{"formula": "monoclinic V₂Ca₂O₇", "sg": "C2/m, #12", "xc": "r²SCAN+D3(BJ)", "ΔEf [eV atom⁻¹]": -3.02, "expt.": "V2Ca2O7 (P-1): formation enthalpy = -3088.6 kJ/mol (298 K)"}
{"formula": "SbNS2Cl6", "sg": "Immm", "case": "at 1 GPa", "xc": "HISS", "computed bandgap [eV]": 3.24}
{"formula": "Ni2In3", "sg": "P-3m1", "xc": "PET-OMat-S (machine-learned potential)", "remark": "without LO-TO splitting", "maximum zone-center phonon frequency (no LO-TO splitting) [cm⁻¹]": 209}
{"formula": "stannite Cu2ZnGeSe4", "sg": "I-42m", "case": "+1% biaxial strain in the (001) plane", "xc": "HISS", "computed direct band gap [eV]": 1.376, "E_strained − E_unstrained [meV/atom]": 1.185, "mean in-plane stress σ∥ (positive = tensile) [GPa]": 0.867, "expt.": "unstrained Cu2ZnGeSe4 (I-4): band gap = 1.38 eV (powder, diffuse reflectance)"}
{"formula": "Ca3ZnAl3Ge2", "sg": "P-62m", "xc": "SOGGA", "ΔEf [eV atom⁻¹]": -0.47}
{"formula": "tetragonal Ca₃SbIBr₂", "sg": "P4/mmm, #123", "xc": "optB88-vdW", "computed direct band gap [eV]": 1.375}
{"formula": "Ca8Zn3Ag", "sg": "P422", "xc": "PET-OMat-S (machine-learned potential)", "remark": "doubtful: the cell and its end members may not have kept one structure", "mixing energy relative to Ca₂Ag and Ca₂Zn in the I4/mcm structure [meV/atom]": 4.67}
{"formula": "monoclinic PbThRb₂S₄", "sg": "P2/m, #10", "xc": "MS0", "average volume per atom [Å3/atom]": 30.4}
{"formula": "orthorhombic RhNiMnSc", "sg": "Pmmm, #47", "xc": "optB86b-vdW", "magnetic moment per atom [μB per atom]": 1.11}
{"formula": "PtIrAl2", "sg": "I-4m2", "xc": "GGA-PBEsol", "ΔEf [eV atom⁻¹]": -0.75}
{"formula": "Pb3SnSe3Te", "sg": "R3m", "xc": "MACE-MPA-0 (machine-learned potential)", "average volume per atom [Å3/atom]": 30.8}
{"formula": "monoclinic ordered AlP₀.₈Sb₀.₂", "sg": "Cm, #8", "case": "fixed Ga₅P₄Sb cell", "xc": "HSE", "computed direct band gap [eV]": 1.399}
{"formula": "orthorhombic TaBiO₄", "sg": "Pnc2, #30", "xc": "r²SCAN+D3(BJ)-ATM", "remark": "doubtful: it includes the strain energy of another functional's geometry", "ΔEf [eV atom⁻¹]": -2.39}
{"formula": "hexagonal In₂CN₂O₂", "sg": "P6₃/mmc, #194", "xc": "HLE16", "computed bandgap [eV]": 2.80}
{"formula": "MnFeIn2", "sg": "Fm-3m", "xc": "GGA-PBEsol", "average DOS within approximately ±0.2 eV of the Fermi level [states/eV per atom]": 1.044, "mean Fermi velocity ⟨vF⟩ [10⁵ m/s]": 3.147, "degree of spin polarisation around EF [%]": -58.81, "largest atomic spin magnetic moment [μ_B]": 3.254}
{"formula": "Cu2CdSiSSe3", "sg": "Cm", "xc": "PET-OMat-S (machine-learned potential)", "ΔEf [eV atom⁻¹]": -0.41}
{"formula": "tetragonal ordered TlCd₀.₅Zn₀.₅F₃", "sg": "P4/mmm, #123", "case": "+2.4% equibiaxial strain in (001)", "xc": "r²SCAN", "computed bandgap [eV]": 4.26}
{"formula": "In3Ga2P3As2", "sg": "Imm2", "case": "+2% biaxial strain in the (001) plane, other dimensions held", "xc": "HISS", "computed bandgap [eV]": 1.39}
{"formula": "Sc2ZrN", "sg": "Immm", "xc": "GGA-PBEsol", "remark": "without LO-TO splitting", "maximum zone-center phonon frequency (no LO-TO splitting) [cm⁻¹]": 509}
{"formula": "monoclinic Co₁₀NbTi", "sg": "C2/m, #12", "xc": "GGA-PBEsol", "magnetic moment per atom [μB per atom]": 0.84}
{"formula": "tetragonal SnIn₂S", "sg": "I4̄2d, #122", "case": "+1.5% (001) biaxial strain, out-of-plane dimension fixed", "xc": "LDA", "remark": "without LO-TO splitting", "maximum zone-center phonon frequency (no LO-TO splitting) [cm⁻¹]": 224}
{"formula": "rhombohedral SnCdPb₂S₄", "sg": "R3̄m, #166", "xc": "GGA-PBEsol", "C33 [GPa]": 93.28, "C44 [GPa]": 35.62, "Voigt-Reuss-Hill Poisson ratio ν_VRH": 0.317, "longitudinal acoustic velocity (polycrystalline average) [km s⁻¹]": 3.877, "transverse sound velocity vt of the polycrystalline aggregate [km s⁻¹]": 2.005, "Debye temperature derived from elastic moduli [K]": 233.0}
{"formula": "SrAuCuSi2", "sg": "I-4m2", "xc": "HSE", "lowest optical phonon frequency at Γ (imaginary shown as negative) [cm⁻¹]": 73.78}
{"formula": "KNaSrSn", "sg": "F-43m", "xc": "PET-OMat-S (machine-learned potential)", "remark": "without LO-TO splitting", "maximum zone-center phonon frequency (no LO-TO splitting) [cm⁻¹]": 136}
{"formula": "Y2AuCuGe2", "sg": "P3m1", "xc": "GGA-PBEsol", "lowest optical phonon frequency at Γ (imaginary shown as negative) [cm⁻¹]": 82.36}
{"formula": "cubic RhPtMnHf", "sg": "F4̄3m, #216", "xc": "GGA-PBEsol", "magnetic moment per atom [μB per atom]": 1.09}
{"formula": "rhombohedral ordered Mg₀.₅Cd₀.₅O", "sg": "R3m, #160", "case": "+1.2% equibiaxial strain in (0001)", "xc": "GGA-PBEsol", "remark": "doubtful: two programs disagree under PBEsol", "lattice thermal conductivity parallel to c (300 K) [W m-1 K-1]": 13.72}
{"formula": "rhombohedral LaFClI", "sg": "R3m, #160", "case": "+0.75% equibiaxial strain in (0001)", "xc": "PBEsol+D3", "computed bandgap [eV]": 2.94}
{"formula": "cubic ZrMnF₆", "case": "+0.5% equibiaxial strain in (001)", "xc": "HSE", "computed bandgap [eV]": 5.77}
{"formula": "monoclinic Au₃FrS₂", "sg": "C2/m, #12", "xc": "HSE", "computed bandgap [eV]": 2.62}
{"formula": "rhombohedral In₂YRbCl₆", "sg": "R3, #146", "xc": "GGA-PBEsol", "B0 [GPa]": 14}
{"formula": "Ta8Co3C", "sg": "P422", "xc": "GGA-PBEsol", "remark": "without LO-TO splitting", "maximum zone-center phonon frequency (no LO-TO splitting) [cm⁻¹]": 376}